monoclinic Ga2O3 (-3% biaxial strain in the (001) plane) was studied in PET-OMAD-S (machine-learned potential), where its mean lattice thermal conductivity at 300 K equals 17.79 W/(m K) and its mean lattice thermal conductivity at 300 K with a single isotope of each element equals 18.00 W/(m K). As measured, unstrained Ga2O3 (β, C2/m) has a thermal conductivity of 21 W/(m K). zincblende CdS in F-43m (+1.5% shear strain between [110] and [001]) was studied in DFT (r2SCAN), where its mean lattice thermal conductivity at 300 K equals 14.95 W/(m K) and its mean lattice thermal conductivity at 300 K with a single isotope of each element equals 15.75 W/(m K). In experiments on unstrained CdS (P63mc), the thermal conductivity is 0.16 W/(cm K) (283 K). Si2Ge3 in R-3m was studied in PET-MAD-S 1.6 (machine-learned potential), where its mean lattice thermal conductivity at 300 K equals 36.27 W/(m K), its lattice thermal conductivity across the c axis at 300 K equals 43.53 W/(m K), its lattice thermal conductivity along the c axis at 300 K equals 21.76 W/(m K) and its mean lattice thermal conductivity at 300 K with a single isotope of each element equals 40.29 W/(m K). smithsonite (ZnCO3) (-2% biaxial strain in the (11-20) plane) was studied in PET-MAD-S 1.6 (machine-learned potential), where its mean lattice thermal conductivity at 300 K equals 5.738 W/(m K), its lattice thermal conductivity across the c axis at 300 K equals 5.610 W/(m K), its lattice thermal conductivity along the c axis at 300 K equals 5.994 W/(m K) and its mean lattice thermal conductivity at 300 K with a single isotope of each element equals 5.829 W/(m K). In the lab, ZnCO3 (R-3c) shows a thermal conductivity of 3.47 W/(m K) (polycrystal, 308 K, Birch-type apparatus on machined disks). In the lab, unstrained ZnCO3 (R-3c) shows a thermal conductivity of 3.43 W/(m K) (polycrystal, 97% dense, 308 K, steady state). In the lab, unstrained ZnCO3 (smithsonite, R-3c) shows a thermal conductivity of 2.56 W/(m K) (298 K). Within PET-OMat-S (machine-learned potential), Si2N2O in Cmc21 is found to have a mean lattice thermal conductivity at 300 K of 68.56 W/(m K) and a mean lattice thermal conductivity at 300 K with a single isotope of each element of 69.60 W/(m K). ScCu2GaO4 in P-3m1 was studied in DFT (PBEsol) (remark: doubtful: two programs disagree under PBEsol), where its mean lattice thermal conductivity at 300 K equals 13.98 W/(m K), its lattice thermal conductivity across the c axis at 300 K equals 11.13 W/(m K) and its mean lattice thermal conductivity at 300 K with a single isotope of each element equals 14.19 W/(m K). Within PET-OMat-S (machine-learned potential), BeZnS2 in P-4m2 (at 3 GPa) is found to have a mean lattice thermal conductivity at 300 K of 28.85 W/(m K), a lattice thermal conductivity across the c axis at 300 K of 32.88 W/(m K), a lattice thermal conductivity along the c axis at 300 K of 20.79 W/(m K) and a mean lattice thermal conductivity at 300 K with a single isotope of each element of 31.97 W/(m K). Na2BrCl in P4/mmm (1 + 1 superlattice) was studied in PET-OMAD-S+D3(BJ) (machine-learned potential), where its mean lattice thermal conductivity at 300 K equals 3.561 W/(m K), its lattice thermal conductivity across the c axis at 300 K equals 3.811 W/(m K), its lattice thermal conductivity along the c axis at 300 K equals 3.061 W/(m K) and its mean lattice thermal conductivity at 300 K with a single isotope of each element equals 3.583 W/(m K). Within PET-OMat-S (machine-learned potential), trigonal LiNbO3 (+1.2% uniaxial strain along [0001]) is found to have a mean lattice thermal conductivity at 300 K of 3.287 W/(m K), a lattice thermal conductivity across the c axis at 300 K of 3.038 W/(m K), a lattice thermal conductivity along the c axis at 300 K of 3.787 W/(m K) and a mean lattice thermal conductivity at 300 K with a single isotope of each element of 3.291 W/(m K). When unstrained LiNbO3 (R3c) is measured, the thermal conductivity is 4.6 W/(m K), the thermal conductivity is 4.5 W/(m K) (single crystal, in the basal plane, 300 K) and the thermal conductivity is 4.4 W/(m K) (single crystal, along c, 300 K). GaAl4N5 in I4/m (at 16 GPa) was studied in PET-OMat-S+D3(BJ) (machine-learned potential), where its mean lattice thermal conductivity at 300 K equals 47.38 W/(m K), its lattice thermal conductivity across the c axis at 300 K equals 44.12 W/(m K), its lattice thermal conductivity along the c axis at 300 K equals 53.90 W/(m K) and its mean lattice thermal conductivity at 300 K with a single isotope of each element equals 47.87 W/(m K). Within PET-OMAD-S (machine-learned potential), Ga3AsSb2 in P-4m2 is found to have a mean lattice thermal conductivity at 300 K of 15.41 W/(m K), a lattice thermal conductivity across the c axis at 300 K of 16.49 W/(m K), a lattice thermal conductivity along the c axis at 300 K of 13.26 W/(m K) and a mean lattice thermal conductivity at 300 K with a single isotope of each element of 15.66 W/(m K). ScAlN2 in R-3m was studied in PET-OMAD-S (machine-learned potential), where its mean lattice thermal conductivity at 300 K equals 23.83 W/(m K), its lattice thermal conductivity across the c axis at 300 K equals 23.88 W/(m K), its lattice thermal conductivity along the c axis at 300 K equals 23.73 W/(m K) and its mean lattice thermal conductivity at 300 K with a single isotope of each element equals 23.83 W/(m K). AlB2N3 in P3m1 (at 5 GPa) was studied in PET-OMat-S (machine-learned potential), where its mean lattice thermal conductivity at 300 K equals 114.3 W/(m K), its lattice thermal conductivity across the c axis at 300 K equals 129.8 W/(m K), its lattice thermal conductivity along the c axis at 300 K equals 83.40 W/(m K) and its mean lattice thermal conductivity at 300 K with a single isotope of each element equals 122.5 W/(m K). wurtzite ZnO in P63mc was studied in PET-MAD-S 1.6 (machine-learned potential), where its mean lattice thermal conductivity at 300 K equals 52.88 W/(m K), its lattice thermal conductivity across the c axis at 300 K equals 48.19 W/(m K), its lattice thermal conductivity along the c axis at 300 K equals 62.27 W/(m K) and its mean lattice thermal conductivity at 300 K with a single isotope of each element equals 59.36 W/(m K). Measurements on ZnO (P63mc) find a thermal conductivity of 0.6 W/(cm K), a thermal conductivity of 60 W/(m K) (wurtzite, in the basal plane) and a thermal conductivity of 54 W/(m K) (single crystal, along c, 300 K). Within PET-OMat-S (machine-learned potential), calcium oxide (CaO2) in C2/c (-1.5% biaxial strain in the (001) plane) is found to have a mean lattice thermal conductivity at 300 K of 10.54 W/(m K) and a mean lattice thermal conductivity at 300 K with a single isotope of each element of 10.69 W/(m K). Within PET-OMat-S (machine-learned potential), FeSi-type RuGe is found to have a mean lattice thermal conductivity at 300 K of 4.694 W/(m K) and a mean lattice thermal conductivity at 300 K with a single isotope of each element of 4.794 W/(m K). alpha-MgSO4 was studied in PET-MAD-S 1.6 (machine-learned potential), where its mean lattice thermal conductivity at 300 K equals 5.467 W/(m K) and its mean lattice thermal conductivity at 300 K with a single isotope of each element equals 5.509 W/(m K). Within DFT (r2SCAN), beryllium zinc selenide (Be3ZnSe4) in P-43m (at 8 GPa) is found to have a mean lattice thermal conductivity at 300 K of 37.01 W/(m K) and a mean lattice thermal conductivity at 300 K with a single isotope of each element of 43.08 W/(m K). Within DFT (r2SCAN), zinc mercury sulfide (Zn3HgS4) in P-43m is found to have a mean lattice thermal conductivity at 300 K of 4.336 W/(m K) and a mean lattice thermal conductivity at 300 K with a single isotope of each element of 4.485 W/(m K). Within PET-OMAD-S (machine-learned potential), BaZnO2 in R-3m (at 2 GPa) is found to have a mean lattice thermal conductivity at 300 K of 7.077 W/(m K), a lattice thermal conductivity across the c axis at 300 K of 6.555 W/(m K), a lattice thermal conductivity along the c axis at 300 K of 8.122 W/(m K) and a mean lattice thermal conductivity at 300 K with a single isotope of each element of 7.127 W/(m K). SrMg2P2 in P-3m1 was studied in DFT (PBEsol), where its mean lattice thermal conductivity at 300 K equals 6.986 W/(m K), its lattice thermal conductivity across the c axis at 300 K equals 7.435 W/(m K), its lattice thermal conductivity along the c axis at 300 K equals 6.089 W/(m K) and its mean lattice thermal conductivity at 300 K with a single isotope of each element equals 7.075 W/(m K). Within DFT (r2SCAN), sodium lithium magnesium telluride (NaLiMgTe2) in P3m1 is found to have a mean lattice thermal conductivity at 300 K of 2.078 W/(m K), a lattice thermal conductivity across the c axis at 300 K of 2.598 W/(m K), a lattice thermal conductivity along the c axis at 300 K of 1.036 W/(m K) and a mean lattice thermal conductivity at 300 K with a single isotope of each element of 2.103 W/(m K). CdHg4Se5 in Imm2 was studied in DFT (PBEsol) (remark: doubtful), where its mean lattice thermal conductivity at 300 K equals 0.975 W/(m K) and its mean lattice thermal conductivity at 300 K with a single isotope of each element equals 0.978 W/(m K). hexagonal ZnTe in P63mc (+3.38% shear strain between [0001] and [1-100]) was studied in DFT (r2SCAN), where its mean lattice thermal conductivity at 300 K equals 14.79 W/(m K), its lattice thermal conductivity across the c axis at 300 K equals 15.04 W/(m K), its lattice thermal conductivity along the c axis at 300 K equals 14.29 W/(m K) and its mean lattice thermal conductivity at 300 K with a single isotope of each element equals 15.32 W/(m K). In the lab, unstrained ZnTe (F-43m) shows a thermal conductivity of 0.18 W/(cm K) (300 K, lattice part). In the lab, unstrained ZnTe (cubic, F-43m) shows a thermal conductivity of 0.18 W/(cm K) (300 K).